Calculated properties

[DFT-HSE06] MnPt5 (Cmmm): lowest q = 0 optical phonon frequency ν_opt (minus sign if imaginary) = 98.39 cm⁻¹
[PBE0] In2BP3 (I-4m2): theoretical lowest direct band-gap energy E_dir = 1.771 eV
[DD-PBE0] ordered Fr3TeSe0.5S0.5 (P3): theoretical lowest direct band-gap energy E_dir = 3.079 eV
[CHGNet 0.3.0+D3(BJ) (machine-learned potential)] Mo1 O8 Ti1 Y2 (I-4): lowest q = 0 optical phonon frequency ν_opt (minus sign if imaginary) = -69.86 cm⁻¹
[DFT-PBEsol] K3 Na1 O2 Rb2 Te1 (Pmm2): B_0 = 20 GPa
[PET-OMat-S (machine-learned potential)] Nb2 Ni1 Ru1 (P4/mmm): VRH shear modulus G = 55.86 GPa, modulus of elasticity (Hill average) = 153.5 GPa, elastic stiffness c11 = 227.4 GPa, elastic stiffness c12 = 188.7 GPa, elastic stiffness c13 = 180.1 GPa, elastic stiffness c33 = 291.8 GPa
[r2SCAN+D3(BJ)-ATM] Sr2Au2MgO2Se2 (I4/mmm): ΔE_f = -1.76 eV/atom
[DFT-HSE06] SrPdCuGe2 (I-4m2): lowest q = 0 optical phonon frequency ν_opt (minus sign if imaginary) = 46.74 cm⁻¹
[DFT-r2SCAN] Bi6 Ca1 In3 Sr2 (C2/m), strained +3% in shear between [001] and [010]: lowest q = 0 optical phonon frequency ν_opt (minus sign if imaginary) = 14.97 cm⁻¹
[DFT-PBEsol] ordered Ga0.4Al0.6P0.6As0.4 (R3m), +1% (0001) biaxial strain, out-of-plane dimension fixed: lowest q = 0 optical phonon frequency ν_opt (minus sign if imaginary) = 49.84 cm⁻¹
[DFT-PBEsol] Al2 Cu1 Pt2 Ru1 (P-4m2): lowest q = 0 optical phonon frequency ν_opt (minus sign if imaginary) = 87.99 cm⁻¹, 300 K lattice-scattering resistivity in the basal plane = 34.91 μΩ cm, phonon resistivity ρ_ph parallel to c at room temperature = 99.36 μΩ cm, dimensionless electron–phonon coupling λ_el-ph = 0.283, average distance an electron travels between collisions at room temperature = 5.106 nm
[revPBE0] RbKBr2 (Fm-3m), on the lattice of RbKCl2 (remark: without LO-TO splitting): highest optical phonon frequency at Γ = 101 cm⁻¹
[DFT-r2SCAN] Al1 B1 Ga4 P6 (P3m1): lowest q = 0 optical phonon frequency ν_opt (minus sign if imaginary) = 55.96 cm⁻¹, directionally averaged lattice thermal conductivity κ_L at room temperature = 16.55 W m⁻¹ K⁻¹, κ_ph(300 K) perpendicular to the c axis = 17.89 W m⁻¹ K⁻¹, average κ_L at room temperature (isotopically pure) = 16.95 W m⁻¹ K⁻¹
[DFT (LDA)] η-AuSn4 (Ccce), +3% uniaxial strain along [100], other dimensions held: theoretical band gap = 0.00 eV
[r2SCAN+rVV10] As4 Ga1 N1 Sb4 (I-4) (remark: doubtful: it includes the strain energy of another functional's geometry): ΔE_f = 0.21 eV/atom
[DFT-PBEsol] Al1 B8 Cd3 (P6/mmm): D(E) averaged from about 0.4 eV below to about 0.4 eV above E_F = 0.198 states/eV per atom
[DFT-r2SCAN] ordered Cd0.5Hg0.5Se0.5Te0.5 (R3m), +2% (0001) biaxial strain: lowest q = 0 optical phonon frequency ν_opt (minus sign if imaginary) = 19.59 cm⁻¹
[DD-PBE0] F6 Pb1 Rb2 Zn1 (Fm-3m): theoretical band gap = 7.49 eV
[HISS] Mg1 O5 Ti2 (Cmcm), lattice parameters set to MgHf2O5 values: theoretical band gap = 4.81 eV; vs experiment: unstrained Mg1 O5 Ti2 (pseudobrookite, Cmcm): band gap 3.4 eV
[SCAN] TiNb5 (C2/m): D(E) averaged from about 0.2 eV below to about 0.2 eV above E_F = 1.474 states/eV per atom
[DFT-r2SCAN] Fe6 Ge1 Zn1 (P4/mmm): lattice constant a = 3.641 angstrom, cell length c = 7.252 angstrom, density ρ = 8.172 g/cc, average nearest-neighbor distance = 2.567 angstrom, distance from germanium to the closest atom in its first coordination shell = 2.574 angstrom, largest Ge–ligand distance in the first coordination shell = 2.574 angstrom
[DFT-PBEsol] ordered Hf0.5Ti0.5NiSi4 (P2/m): ΔE_f = -0.42 eV/atom
[vdW-DF-C09] Bi1 Li1 Rb2 (Cmcm), -1% (001) biaxial strain: atomic volume = 39.3 Å³ per atom
[HISS] In2 Se4 Zn1 (P-42m), +2% (001) biaxial strain, out-of-plane dimension fixed: theoretical lowest direct band-gap energy E_dir = 2.132 eV, E_strain = 6.175 meV per atom, average of the two in-plane principal stresses (tension taken as positive) = 1.743 GPa; vs experiment: unstrained In2 Se4 Zn1 (alloy, I-42m): smallest direct gap 1.82 eV
[optB88-vdW] Nb1 Si2 Ti1 (Amm2): atomic volume = 15.3 Å³ per atom
[DFT-PBEsol] Ca1 Cd1 Si1 (P4/nmm): resistivity–mean free path product in the basal plane = 38.03 10⁻¹⁶ Ω m², out-of-plane (c-axis) ρλ product = 68.33 10⁻¹⁶ Ω m², VRH Poisson's ratio = 0.243, polycrystalline P-wave velocity = 4.861 km s⁻¹, polycrystalline shear wave velocity = 2.834 km s⁻¹, Θ_D (elastic) = 331.9 K
[r2SCAN+rVV10] Ge1 Mn2 (P6_3/mmc), +1% (0001) biaxial strain: D(E) averaged from about 0.2 eV below to about 0.2 eV above E_F = 0.521 states/eV per atom, spin polarisation in the vicinity of the Fermi level = -25.67 %, largest single-site spin moment (m_max) = 3.475 μB, E_strain = 2.594 meV per atom, average of the two in-plane principal stresses (tension taken as positive) = 2.756 GPa
[DFT-PBEsol] CuAgCdSnS2Te2 (C2): atomic volume = 26.3 Å³ per atom
[DFT-PBEsol] Al2 Ga1 In1 N3 Sb1 (Pm): ⟨d_NN⟩ (Sb site, 4-fold coordination) = 2.922 angstrom
[DFT-PBEsol] Br5 Ga1 Na4 (I4/m): ΔE_f = -1.45 eV/atom
[DFT-HSE06] Ba1 Br6 K2 Mn1 (P-3m1): maximum phonon frequency at Γ (simulation cell) = 184.8 cm⁻¹, largest single-site spin moment (m_max) = 4.669 μB
[r2SCAN+SOC] V2GeC (P63/mmc): ΔE_f = -0.57 eV/atom